## RhPd2In6 (P-3m1, no. 164), (11-20) face, thickness t = 8.9 Å
MGGAC results
E_vac − EF: 4.36 eV

## rock-salt gallium monoarsenide (Fm-3m, no. 225)
PET-OMat-S (machine-learned potential) results
average volume per atom: 19.6 Å^3/atom
experiment: GaAs (F-43m): volume = 22.59 Å³/atom (diffraction)

## Sc2Zn3Si (Fmmm, no. 69), neutral Zn vacancy (site 2 of 2), 36 atoms per supercell, pure elements as reference
rev-vdW-DF2 results
remark: doubtful: it includes the strain energy of another functional's geometry
formation energy: 1.24 eV

## Ta2MoCrN4 (P-6m2, no. 187)
r2SCAN+rVV10 results
density of states within about 0.2 eV of the Fermi energy: 0.428 states/eV per atom